DFT results

| Crystal | Space group | Case | Theory | Result | expt. |
|---|---|---|---|---|---|
| Sr₂Mn₂O₅ | P4/mmm, tetragonal | FM spin arrangement | DFT-PBEsol | a 5.419 Å; unit cell dimension c 3.707 Å; ρ_calc 5.569 g cm⁻³; average nearest-neighbor distance 2.048 Å | - |
| In4GaAs5 | R3m | - | DFT-PBEsol | a 4.249 Å; unit cell dimension c 52.08 Å; ρ_calc 5.527 g cm⁻³; average nearest-neighbor distance 2.579 Å; distance from gallium to the closest atom in its first coordination shell 2.456 Å; maximum first-shell bond length around gallium 2.557 Å | - |
| Ge3SiO8 | C2/m | - | DFT-PBEsol | a 8.715 Å; lattice constant b 5.676 Å; unit cell dimension c 4.374 Å; ρ_calc 5.740 g cm⁻³; average nearest-neighbor distance 1.827 Å; angle between the a and c axes of the conventional cell 90.20 ° | - |
| Sb₂V₂P₃Cl₃ | Pmm2, orthorhombic | 2 GPa | DFT-PBEsol | a 3.324 Å; lattice constant b 8.925 Å; unit cell dimension c 6.915 Å; ρ_calc 4.409 g cm⁻³; average nearest-neighbor distance 2.359 Å; distance from antimony to the closest atom in its first coordination shell 2.633 Å | - |
| TeO2 | P43212 | +0.8% biaxial strain in the (001) plane | DFT-PBE | a 5.016 Å; unit cell dimension c 7.611 Å; ρ_calc 5.537 g cm⁻³; average nearest-neighbor distance 1.911 Å; distance from oxygen to the closest atom in its first coordination shell 1.911 Å; maximum first-shell bond length around oxygen 1.911 Å | unstrained TeO2 (paratellurite, P41212): density 5.9 g/cm³ (single crystal, 293 K); unstrained TeO2 (α (paratellurite), P41212): a = 4.79 Å (single crystal) |
| GaAl₂Sb₃ | Cc, monoclinic | - | DFT-PBEsol | a 7.532 Å; lattice constant b 13.05 Å; unit cell dimension c 7.532 Å; ρ_calc 4.654 g cm⁻³; average nearest-neighbor distance 2.656 Å; angle between the a and c axes of the conventional cell 109.4 ° | - |
| Ga3AlO6 | Cm | +0.8% uniaxial strain along [010] | DFT-PBE | a 12.26 Å; lattice constant b 3.064 Å; unit cell dimension c 5.840 Å; ρ_calc 5.183 g cm⁻³; average nearest-neighbor distance 1.878 Å; distance from oxygen to the closest atom in its first coordination shell 1.855 Å | - |
| AgCuO | Cmme | at 10 GPa | DFT-PBEsol | a 5.903 Å; lattice constant b 8.249 Å; unit cell dimension c 3.052 Å; ρ_calc 8.377 g cm⁻³; average nearest-neighbor distance 1.916 Å; distance from oxygen to the closest atom in its first coordination shell 1.817 Å | - |
| MgZnW2O8 | P2 | - | DFT-PBE | a 4.734 Å; lattice constant b 5.775 Å; unit cell dimension c 4.968 Å; ρ_calc 7.156 g cm⁻³; average nearest-neighbor distance 1.885 Å; angle between the a and c axes of the conventional cell 90.64 ° | - |
| LaYS3 | P3m1 | +3.6% uniaxial strain along [0001] | DFT-PBE | a 4.473 Å; unit cell dimension c 7.367 Å; ρ_calc 4.214 g cm⁻³; average nearest-neighbor distance 2.803 Å; distance from sulfur to the closest atom in its first coordination shell 2.671 Å; maximum first-shell bond length around sulfur 3.784 Å | - |
| FeB-type LaSi | Pnma | at 3 GPa | DFT-PBEsol | a 8.252 Å; lattice constant b 3.908 Å; unit cell dimension c 5.915 Å; ρ_calc 5.815 g cm⁻³; average nearest-neighbor distance 2.767 Å; distance from lanthanum to the closest atom in its first coordination shell 3.075 Å | LaSi (Pnma): a = 8.38, b = 3.99, c = 6.02 Å (diffraction, on the paper's own axes); LaSi (orthorhombic, Pnma) at ambient pressure: density 5.386 g/cm³ (X-ray density) |
| MgZn₅S₆ | P3m1, trigonal | - | DFT-PBEsol | a 3.811 Å; unit cell dimension c 18.80 Å; ρ_calc 3.817 g cm⁻³; average nearest-neighbor distance 2.327 Å | - |
| face-centered cubic metallic silver | - | - | DFT-PBE | a 4.149 Å; ρ_calc 10.03 g cm⁻³; average nearest-neighbor distance 2.934 Å; minimum distance from Ag to any other atom 2.934 Å | a = 4.078 Å (fcc, 293 K), density 10.5 g/cm³ (bulk) |
| ordered K₀.₅Li₀.₅TaO₃ | R32, rhombohedral | 4.5 GPa | DFT-PBEsol | a 5.423 Å; unit cell dimension c 13.65 Å; ρ_calc 7.219 g cm⁻³; average nearest-neighbor distance 2.047 Å; distance from oxygen to the closest atom in its first coordination shell 1.959 Å; maximum first-shell bond length around oxygen 1.992 Å | - |
| WMoTe4 | P-6m2 | -1% biaxial strain in the (0001) plane | rev-vdW-DF2 | a 3.500 Å; unit cell dimension c 14.16 Å; ρ_calc 8.735 g cm⁻³; average nearest-neighbor distance 2.728 Å; distance from tungsten to the closest atom in its first coordination shell 2.731 Å; maximum first-shell bond length around tungsten 2.731 Å | - |
| ordered Si₀.₅Ge₂.₅N₄ | Pm, monoclinic | -0.8% isotropic strain within the (001) plane | DFT-r2SCAN | a 7.905 Å; lattice constant b 3.027 Å; unit cell dimension c 8.001 Å; ρ_calc 5.016 g cm⁻³; average nearest-neighbor distance 1.799 Å; distance from silicon to the closest atom in its first coordination shell 1.734 Å | - |
| ordered InP₀.₂₅As₀.₅Sb₀.₂₅ | Cm, monoclinic | - | DFT-PBEsol | a 14.41 Å; lattice constant b 4.341 Å; unit cell dimension c 7.528 Å; ρ_calc 5.457 g cm⁻³; average nearest-neighbor distance 2.612 Å; angle between the a and c axes of the conventional cell 100.0 ° | - |
| MnFePtCo₅ | Pmmm, orthorhombic | [010] axis strained uniaxially by -1% | DFT-PBE | a 3.640 Å; lattice constant b 5.074 Å; unit cell dimension c 5.154 Å; ρ_calc 10.48 g cm⁻³; average nearest-neighbor distance 2.483 Å; distance from platinum to the closest atom in its first coordination shell 2.537 Å | - |
| Ta₂Ni₃P₄ | Cmce, orthorhombic | - | DFT-PBE | a 4.905 Å; lattice constant b 14.70 Å; unit cell dimension c 6.476 Å | - |
| Cd2HgS3 | P3m1 | -1% biaxial strain in the (0001) plane | DFT-PBE | a 4.171 Å; unit cell dimension c 10.39 Å; ρ_calc 5.534 g cm⁻³; average nearest-neighbor distance 2.565 Å; distance from cadmium to the closest atom in its first coordination shell 2.560 Å; maximum first-shell bond length around cadmium 2.569 Å | - |
| NiAs-type molybdenum mononitride | - | +2.25% isotropic strain within the (0001) plane | DFT-PBEsol | a 2.896 Å; unit cell dimension c 5.569 Å; ρ_calc 9.025 g cm⁻³; average nearest-neighbor distance 2.176 Å; distance from nitrogen to the closest atom in its first coordination shell 2.176 Å; maximum first-shell bond length around nitrogen 2.176 Å | unstrained MoN (hexagonal): density 9.2 g/cm³ (298 K) |
| Cd2Hg2STe3 | Pm | -1.2% biaxial strain in the (100) plane | DFT-PBEsol | a 6.425 Å; lattice constant b 4.442 Å; unit cell dimension c 8.911 Å; ρ_calc 6.797 g cm⁻³; average nearest-neighbor distance 2.672 Å; distance from mercury to the closest atom in its first coordination shell 2.570 Å | - |
| TiGe | F4̄3m, cubic | 4 GPa | DFT-PBEsol | a 5.657 Å; ρ_calc 4.421 g cm⁻³; average nearest-neighbor distance 2.450 Å; average distance from the Ti site to its 4 nearest neighbors 2.450 Å | TiGe (orthorhombic, Pmm2) at ambient pressure: density 5.86 g/cm³ |
| CaAl₂HfO₆ | Imm2, orthorhombic | - | DFT-PBEsol | a 5.221 Å; lattice constant b 7.420 Å; unit cell dimension c 5.148 Å; ρ_calc 6.137 g cm⁻³; average nearest-neighbor distance 1.940 Å; distance from hafnium to the closest atom in its first coordination shell 2.060 Å | - |
| CoAuCu2Sn4 | P3m1 | at 4.5 GPa | DFT-PBE | a 4.066 Å; unit cell dimension c 10.49 Å; ρ_calc 9.489 g cm⁻³; average nearest-neighbor distance 2.593 Å; distance from cobalt to the closest atom in its first coordination shell 2.495 Å; maximum first-shell bond length around cobalt 2.675 Å | - |
| D022 tantalum trialuminide | - | - | DFT-PBEsol | a 3.826 Å; unit cell dimension c 8.498 Å; ρ_calc 6.991 g cm⁻³; average nearest-neighbor distance 2.706 Å; distance from tantalum to the closest atom in its first coordination shell 2.706 Å; maximum first-shell bond length around tantalum 2.859 Å | a = 3.841, c = 8.54 Å (293 K, diffraction), density 7.02 g/cm³ (298 K) |
| HfMn4Al8 | I4/mmm | - | DFT-PBE | a 8.680 Å; unit cell dimension c 4.894 Å; ρ_calc 5.532 g cm⁻³; average nearest-neighbor distance 2.555 Å | - |
| ordered In₀.₅Ga₀.₅AlO₃ | R3, rhombohedral | - | DFT-PBEsol | a 5.021 Å; unit cell dimension c 13.34 Å; ρ_calc 5.720 g cm⁻³; average nearest-neighbor distance 1.911 Å; distance from aluminum to the closest atom in its first coordination shell 1.874 Å; maximum first-shell bond length around aluminum 1.987 Å | - |
| Li₂ZrWO₆ | R3, rhombohedral | - | DFT-PBEsol | a 5.165 Å; unit cell dimension c 13.87 Å; ρ_calc 5.984 g cm⁻³; average nearest-neighbor distance 1.951 Å; distance from oxygen to the closest atom in its first coordination shell 1.865 Å; maximum first-shell bond length around oxygen 2.326 Å | - |
| Ag₂NiSn | Pmm2, orthorhombic | +3% isotropic strain within the (001) plane | DFT-PBEsol | a 4.679 Å; lattice constant b 6.080 Å; unit cell dimension c 4.636 Å; ρ_calc 9.900 g cm⁻³; average nearest-neighbor distance 2.738 Å; distance from nickel to the closest atom in its first coordination shell 2.748 Å | - |
| TlNiSnO4 | P-3m1 | - | PBE+U | a 6.190 Å; unit cell dimension c 6.517 Å | - |
| NbNi₉Al₂ | P4/mmm, tetragonal | - | DFT-PBEsol | a 3.569 Å; unit cell dimension c 10.55 Å; ρ_calc 8.336 g cm⁻³; average nearest-neighbor distance 2.487 Å; distance from niobium to the closest atom in its first coordination shell 2.524 Å; maximum first-shell bond length around niobium 2.539 Å | - |